First-principles data

crystal	symmetry	system	theory	remark	cell volume per atom [Å³/atom]	experimental value
HgCd4STe4	R3m	+0.8% biaxial strain parallel to (0001)	DFT-PBEsol	-	33	-
GaAl3N3P	Amm2	-	DFT-PBEsol	-	13	-
SrMg2SbBi	P3m1	-	TM	-	30	-
Ba2TaNbO7	Cm	-	MACE-MPA-0+D3(BJ) (machine-learned potential)	-	21	-
Nb2RuMo	C2/m	-	DFT-r2SCAN	-	16	-
La3Fe2Au2	C2/m	-	DFT-PBEsol	-	23	-
Al7N4Sb3	R3m	-	DFT-r2SCAN	-	17	-
M-type LuTaO4	-	uniaxial strain ∥ [001]: -1%	PET-MAD-S 1.6 (machine-learned potential)	-	12	unstrained LuTaO4 (P2/c): volume 11.92 Å³/atom (diffraction)
CaMg5Ge2O2	Imm2	-	HISS	-	16	-
Mg2CuGaS4	I-42m	-	MS2	-	21	-
MgGeN2	P3m1	-2% uniaxial strain along [0001]	AM05	-	12	-
ThCdNAs	R-3m	+1.5% uniaxial strain along [11-20]	r²SCAN+rVV10	-	21	-
HfZrTiO6	P3m1	-	rVV10	-	14	-
BeHg4SSe4	R3m	-	DFT-PBEsol	-	26	-
GaO	Immm	+3% biaxial strain parallel to (001)	DFT-r2SCAN	-	14	-
ordered WGe0.5Si1.5	C2	-	DFT-r2SCAN	-	14	-
InB3Sb2As2	R3m	-	DFT-PBEsol	-	19	-
Sb2Te5	Fdd2	-	TM	-	39	-
K2LuTlI6	R3	-	DFT-r2SCAN	-	47	-
LiAg2SbS4	I-4	-	DFT-HSE06	-	24	-
Cu2Pt	Fd-3m	-	PET-OMat-S (machine-learned potential)	-	13	-
AgMgAlTe3	Cm	-	SevenNet-l3i5 (machine-learned potential)	-	33	-
Mo4W3Al	Pmmm	-	MACE-MPA-0 (machine-learned potential)	-	16	-
V4NiPd	Cmmm	-1.5% biaxial strain parallel to (001)	SevenNet-l3i5 (machine-learned potential)	-	13	-
KCaCoH6	F-43m	-	DFT (LDA)	-	10	-
dhcp Pd	-	uniaxial strain ∥ [11-20]: -0.8%	LAK	-	16	unstrained Pd (Fm-3m): volume 14.71 Å³/atom (diffraction)
InAlTe3	Cc	-	PET-MAD-S 1.6 (machine-learned potential)	-	35	-
Ca3GaO	Pm-3m	-0.8% biaxial strain parallel to (001)	DFT-r2SCAN	doubtful: the k-mesh, or the interpolation on it, may be too coarse	22	-
Hf2MoIn	Cmmm	-	MS-PBEl	-	20	-
SrAgZnGa	R3m	-	DFT-r2SCAN	-	24	-
Mg3ZnO4	P-43m	-	DFT-PBEsol	-	12	-
Rb2CaMgAs2	P-4m2	-	LAK	-	32	-